crystal & space group & case & functional & remark & result & lab value \\
\hline
C6H23N3NiO7Se & P-1 & - & B3LYP & - & maximum spin magnetic moment on a single atom 1.672 μB & - \\
stibivanite (Sb$_{2}$VO$_{5}$) & C2/c & spins ferromagnetic & optB86b-vdW+U & - & maximum spin magnetic moment on a single atom 1.068 μB & - \\
A-gadolinium oxide & - & - & optB86b-vdW+U+SOC & - & maximum spin magnetic moment on a single atom 6.801 μB; maximum absolute site-resolved orbital moment m$_{orb}$ 0.008 μB & - \\
MnBiO4 & I41/amd & spins 90° spiral & LDA+U & - & maximum spin magnetic moment on a single atom 1.631 μB; E − E(FM start) 20.96 meV per Mn atom & - \\
tetragonal Cu$_{2}$MnHfS$_{4}$ & I$\bar{4}$2m & - & HSE06 & - & maximum spin magnetic moment on a single atom 4.451 μB & - \\
rhombohedral RbOsF$_{6}$ & R$\bar{3}$m & - & HSE06 & - & maximum spin magnetic moment on a single atom 2.352 μB & - \\
orthorhombic MgVO$_{3}$ & Cmcm & +2.4% biaxial strain in the (100) plane & CAM-B3LYP & - & maximum spin magnetic moment on a single atom 1.012 μB & - \\
tetragonal Au$_{2}$Cu$_{2}$O$_{3}$ & I4$_{1}$/amd & on the lattice of Ag2Cu2O3 & HSE06 & doubtful & maximum spin magnetic moment on a single atom 0.704 μB & - \\
FeGe2 & P4/mmm & spins alternating (001) planes & r2SCAN & - & maximum spin magnetic moment on a single atom 1.687 μB; ΔE relative to the FM-initialized calculation 11.24 meV per Fe atom & FeGe2 (tetragonal Al2Cu type, I4/mcm): ordered moment 1.2 μB (for Fe) \\
monoclinic In$_{2}$VF$_{6}$ & C2/m & - & PBEsol & - & maximum spin magnetic moment on a single atom 1.059 μB & - \\
tetragonal NaLi$_{2}$MoO$_{4}$ & I$\bar{4}$2m & - & PBEsol & - & maximum spin magnetic moment on a single atom 0.697 μB & - \\
TlCrO2Cl2 & Pmm2 & spins alternating (100) planes & PBE0 & - & maximum spin magnetic moment on a single atom 2.655 μB & - \\
orthorhombic chromium diarsenide (CrAs$_{2}$) & Pnn2 & at 5 GPa & r2SCAN & - & maximum spin magnetic moment on a single atom 2.681 μB & - \\
VSe2 & R3m & - & HSE06+D3(BJ) & - & maximum spin magnetic moment on a single atom 1.524 μB & - \\
rhombohedral KTlInTiCl$_{6}$ & R3 & +1% biaxial strain in the (11-20) plane & r2SCAN & - & maximum spin magnetic moment on a single atom 0.873 μB; strain energy per atom -0.822 meV atom⁻¹; avg. in-plane stress (+ = tension) 0.169 GPa & - \\
KErO2 & R-3m & - & r2SCAN & - & maximum spin magnetic moment on a single atom 2.922 μB & - \\
rhombohedral NaNdO$_{2}$ & R$\bar{3}$m & at 6 GPa & optPBE-vdW & doubtful: the cells may be in different spin or electronic states, so their differences needn't come from the stated change & maximum spin magnetic moment on a single atom 2.833 μB & - \\
triclinic C$_{10}$H$_{12}$Br$_{2}$CuN$_{4}$O$_{2}$ & P$\bar{1}$ & at 2 GPa & r2SCAN+D3(BJ)-ATM & - & maximum spin magnetic moment on a single atom 0.555 μB & - \\
tetragonal MnPd & P4/mmm & at 6 GPa & PBEsol+SOC & not the ground state & maximum spin magnetic moment on a single atom 3.776 μB; maximum absolute site-resolved orbital moment m$_{orb}$ 0.028 μB & MnPd (CuAuI type, P4/mmm) at ambient pressure: ordered moment 4.4 μB (for Mn, 298 K, neutron diffraction) \\
orthorhombic Cr$_{4}$C$_{3}$O & Cmmm & - & HSEsol & - & maximum spin magnetic moment on a single atom 2.658 μB & - \\
rhombohedral MgFeCl$_{6}$ & R$\bar{3}$ & spins alternating (0001) planes & PBEsol & - & maximum spin magnetic moment on a single atom 1.637 μB; ΔE relative to the FM-initialized calculation -0.80 meV per Fe atom & - \\
Pb2ErNbO6 & Fm-3m & - & r2SCAN+SOC & - & maximum spin magnetic moment on a single atom 2.853 μB; maximum absolute site-resolved orbital moment m$_{orb}$ 2.742 μB & - \\
tetragonal Sm$_{4}$SbSe$_{3}$ & I4/mmm & -2% biaxial strain in the (001) plane & HISS & doubtful: the cells may be in different spin or electronic states, so their differences needn't come from the stated change & maximum spin magnetic moment on a single atom 5.822 μB & - \\
orthorhombic MgZnV$_{2}$O$_{6}$ & Amm2 & spins parallel & PBEsol & - & maximum spin magnetic moment on a single atom 1.007 μB & - \\